{"compound": "CsCl-type MnRh", "system": "(110)-plane biaxial strain: +2.4%, cell clamped out of plane", "method": "PBEsol", "net magnetization [Bohr magnetons per atom]": 2.0}
{"compound": "GaTaO4", "space_group": "Cmmm", "method": "PBEsol", "E_form [eV atom⁻¹]": -2.5}
{"compound": "YAu2Sn", "space_group": "I4/mmm", "method": "HSE06", "density of states within about 0.2 eV of the Fermi energy [states/eV per atom]": 0.268, "Fermi-surface average of v_F [10⁵ m/s]": 11.90}
{"compound": "BaCa4Cd", "space_group": "P4/mmm", "method": "AM05", "minimum optical phonon frequency ω_min at the Γ point (imaginary modes negative) [1/cm]": 43.38}
{"compound": "FeTe", "space_group": "Fm-3m", "method": "AM05", "remark": "not the ground state", "V/N [Å³ per atom]": 20, "experiment": "FeTe (P63/mmc): volume 17.67 Å³/atom (diffraction)"}
{"compound": "ZnCd2Te3", "space_group": "Cmc21", "method": "PET-MAD-S 1.6+D3(BJ) (machine-learned potential)", "compression modulus [GPa]": 43}
{"compound": "D022 MoNi3", "space_group": "I4/mmm", "method": "vdW-DF2", "E_form [eV atom⁻¹]": -0.1}
{"compound": "ScInS2", "space_group": "R3m", "method": "HSE06", "a [angstrom]": 3.733, "c [angstrom]": 22.62, "volumetric mass density [g/cm³]": 4.085, "mean NN distance [angstrom]": 2.722}
{"compound": "Cd2VO4", "space_group": "C2/m", "method": "PBEsol", "V/N [Å³ per atom]": 13}
{"compound": "LiMgZrAu", "space_group": "F-43m", "method": "PET-OMAD-S+D3(BJ) (machine-learned potential)", "remark": "without LO-TO splitting", "highest-frequency Γ mode without LO–TO splitting [1/cm]": 380}
{"compound": "CaCd2C3N6", "space_group": "C2/m", "method": "r²SCAN", "hole conductivity effective mass (directional harmonic mean) [m_0]": 1.370, "Voigt–Reuss–Hill shear modulus [GPa]": 21.30, "E_Hill [GPa]": 59.22, "maximum zone-centre vibrational frequency of the computational cell [1/cm]": 2090, "CdCN2–CaCN2 mixing energy (R-3m endmembers as reference) [meV/atom]": -0.037, "Poisson's ratio (Hill)": 0.390}
{"compound": "HgTl2Cl2", "space_group": "I4/mmm", "method": "mBJ", "effective mass of electrons [m_0]": 0.40}